{"formula": "V2Pt2S3Se5", "sg": "Cm, monoclinic", "case": "Cl incorporated on the S sublattice (site 2 of 3), 1 in 6", "xc": "HSE06+D3(BJ)", "remark": "doubtful: it includes the strain energy of another functional's geometry", "substitutional energy [eV]": 0.1}
{"formula": "Ru3PtPd2Si3", "sg": "Pm", "case": "neutral Ru vacancy (next to 3 Pd, 2 Pt, 3 Ru and 5 Si), 36-atom cell, from the pure elements", "xc": "DFT-r2SCAN", "E_f [eV]": 0.5}
{"formula": "K2TeIBr3", "sg": "Fmm2, orthorhombic", "xc": "DFT-PBEsol", "me* [m_0]": 0.49}
{"formula": "ordered PtSe1.5Te0.5", "sg": "P2_1/m, monoclinic", "case": "two-dimensional (2D) nanosheet, 2 layers", "xc": "MS-B86bl", "D(E) averaged from about 0.2 eV below to about 0.2 eV above EF [states/eV per atom]": 0.235}
{"formula": "TiO2-II", "sg": "Pbcn, orthorhombic", "xc": "DFT-HSE06", "mean atomic volume [Å³ per atom]": 10, "expt.": "TiO2 (P42/mnm): volume 10.40 Å³/atom (diffraction)"}
{"formula": "YPd6Cu6", "sg": "C2/m, monoclinic", "case": "Au incorporated on the Pd sublattice (site 3 of 3), 1 in 12", "xc": "r2SCAN+SOC", "D(E) averaged from about 0.4 eV below to about 0.4 eV above EF [states/eV per atom]": 0.321}
{"formula": "YAlO3", "sg": "Pnma", "case": "Mo substituting for Al, 1 in 8", "xc": "mTASK", "remark": "doubtful: differences from other cells or methods may come from unequal k-meshes, smearings or other settings", "largest local spin magnetic moment μ_spin [μB]": 2.523}
{"formula": "Tl2MnBr6", "sg": "Fm-3m, cubic", "xc": "vdW-DF-cx", "net spin moment [μB per atom]": 0.3}
{"formula": "Mn2CoSn", "sg": "F-43m", "case": "(110) surface, 6.3 Å film", "xc": "DFT-r2SCAN", "remark": "doubtful", "DOS spin polarization near EF [%]": -10.88}
{"formula": "HfTiN2", "sg": "I41/amd", "case": "neutral N vacancy, 32-atom cell, from the pure elements", "xc": "WC", "remark": "doubtful: it includes the strain energy of another functional's geometry", "E_f [eV]": 3.3}
{"formula": "BaSrTa2O7", "sg": "Immm, orthorhombic", "xc": "DFT-r2SCAN", "unit-cell edge length a [Å]": 3.993, "unit-cell parameter b [Å]": 7.838, "c [Å]": 20.30, "expt.": "a = 3.994, b = 7.843, c = 20.161 Å (diffraction, on the paper's own axes)"}
{"formula": "Ta5W4Pd", "sg": "P4/mmm, tetragonal", "xc": "EAM (force field)", "mean atomic volume [Å³ per atom]": 17}
{"formula": "La3SnO2", "sg": "I4/mmm, tetragonal", "xc": "DFT-r2SCAN", "D(E) averaged from about 0.4 eV below to about 0.4 eV above EF [states/eV per atom]": 0.399}
{"formula": "Ru3RhCo3", "sg": "R3m, rhombohedral", "case": "(11-20)-oriented surface, 6.5 Å film", "xc": "DFT-PBEsol", "D(E) averaged from about 0.2 eV below to about 0.2 eV above EF [states/eV per atom]": 1.351, "DOS spin polarization near EF [%]": -9.40, "largest local spin magnetic moment μ_spin [μB]": 1.735}
{"formula": "LiVOsPb", "sg": "F-43m, cubic", "xc": "DFT-HSE06", "unit-cell edge length a [Å]": 6.256, "mass density [g/cm3]": 12.35, "mean NN distance [Å]": 2.709, "average bond length from Pb to its 8 closest atoms [Å]": 2.709}
{"formula": "K2CuNbSe4", "sg": "Fddd, orthorhombic", "case": "(010)-oriented surface, 6.7 Å film", "xc": "BEEF-vdW", "valence band maximum below the vacuum level [eV]": 4.7}